TaGe2, (0001) film, about 11 Å thick, with As for the outermost Ge by DFT-PBEsol → average DOS within approximately ±0.2 eV of the Fermi level 0.318 states/eV per atom
β-Y2Si2O7, Ga_Si, 25% Ga doping by DFT (r2SCAN) → a 6.863 Å, lattice constant b 9.152 Å, lattice constant c 4.841 Å, mean dopant–neighbour distance over the 4 closest atoms 1.815 Å, relative change in volume per atom 3.482 %
α-GeSe, 2D sheet, 2-layer by HSE06@PBE → calculated Eg (direct) 1.480 eV; vs expt.: GeSe (Pnma): smallest direct gap = 1.52 eV (nanostructure, 4 layers, diffuse reflectance)
HfNbCN (P4/mmm), (110) surface, 4.5 Å film by PET-OMAD-S (machine-learned potential) → surface energy γ 1.5 J m⁻²